First-principles data

## BeCd2Te3 [P3m1]
LAK results
ΔHf: -0.4 eV/atom

## Ge3P4 [P31c]
LDA results
ΔHf: 0.1 eV/atom

## BiLaO3 [R3c]
LAK results
remark: doubtful: it includes the strain energy of another functional's geometry
ΔHf: -2.6 eV/atom

## sulvanite copper niobium selenide
r2SCAN results
ΔHf: -0.6 eV/atom

## BaPb3S2Se2 [R-3m]
PET-OMAD-S (machine-learned potential) results
ΔHf: -0.9 eV/atom

## TaNbGe2 [R-3m]
MACE-MPA-0 (machine-learned potential) results
ΔHf: 0.0 eV/atom

## As3Cl3Te2W4 [Pm]
r2SCAN+rVV10 results
remark: doubtful: it includes the strain energy of another functional's geometry
ΔHf: -0.1 eV/atom

## B2GaP3 [I-4m2]
LDA results
ΔHf: -0.2 eV/atom

## BLiSeTe [Pmm2]
PBE+D4 results
remark: doubtful: it includes the strain energy of another functional's geometry
ΔHf: -0.2 eV/atom

## Al2Pt [I4/mcm]
MACE-MPA-0 (machine-learned potential) results
ΔHf: -0.7 eV/atom
measured: Al2Pt (Fm-3m): formation enthalpy -252 kJ/mol (quoted from the de Boer and Pretorius compilations)

## GaTaCGe [P3m1]
PBE results
ΔHf: 0.3 eV/atom

## ordered MnSe0.5Te0.5 [C222]
MACE-MPA-0 (machine-learned potential) results
remark: doubtful
ΔHf: -0.3 eV/atom

## cubic cesium lead tribromide [Pm-3m]
LDA results
remark: doubtful: it includes the strain energy of another functional's geometry
ΔHf: -1.5 eV/atom

## ordered W0.5Mo0.5STe, isolated sheet
PBE results
remark: doubtful: it includes the strain energy of another functional's geometry
ΔHf: -0.5 eV/atom

## O2SnZn [P4mm]
vdW-DF2 results
ΔHf: -1.4 eV/atom

## C6Gd2Ni21 [Fm-3m]
PBE+U results
ΔHf: 0.1 eV/atom

## ordered Ca0.5Sr0.5HfO3 [Amm2]
SevenNet-l3i5 (machine-learned potential) results
ΔHf: -3.4 eV/atom

## Cd5Hg3S7Se [R3m]
LAK results
remark: doubtful: it includes the strain energy of another functional's geometry
ΔHf: -0.6 eV/atom

## ScTaO4 (scandium orthotantalate) [Cmmm]
PBEsol results
ΔHf: -3.2 eV/atom

## ordered Zr0.25Ti0.75WSi2 [Pm]
PBE results
ΔHf: -0.4 eV/atom

## Ba3HfSn2O9 [P4/mmm]
LAK results
remark: doubtful: it includes the strain energy of another functional's geometry
ΔHf: -3.0 eV/atom

## cubic perovskite cesium lead trifluoride
r2SCAN results
remark: doubtful: it includes the strain energy of another functional's geometry
ΔHf: -2.7 eV/atom

## AsMgNa [P4/nmm]
PBEsol results
ΔHf: -0.6 eV/atom

## Cd2Te3Zn [I-4m2]
rev-vdW-DF2 results
ΔHf: -0.4 eV/atom

## ZnTiO3 (zinc metatitanate) [R-3c]
SevenNet-0 (machine-learned potential) results
ΔHf: -2.4 eV/atom
measured: ZnTiO3 (R-3): formation enthalpy -309.1 kcal/mol (298 K)

## ordered GaAs0.5Sb0.5 [P3m1]
PBEsol results
ΔHf: -0.2 eV/atom

## PbSiSn3 [R3m]
PET-MAD-S 1.6 (machine-learned potential) results
ΔHf: 0.2 eV/atom

## Ag2AuCuSn2 [P-3m1]
PBE results
ΔHf: 0.1 eV/atom

## Sb2TaVO8 [P-1]
PBE+U results
ΔHf: -2.4 eV/atom

## CuNdO2 [I4_1/amd]
MACE-MPA-0 (machine-learned potential) results
ΔHf: -2.1 eV/atom

## Al4CuRh [I422]
PBE results
ΔHf: -0.4 eV/atom

## Sn2S3Se [Cm], Cm order with 42% unlike pairs
PBE+D3(BJ) results
ΔHf: -0.5 eV/atom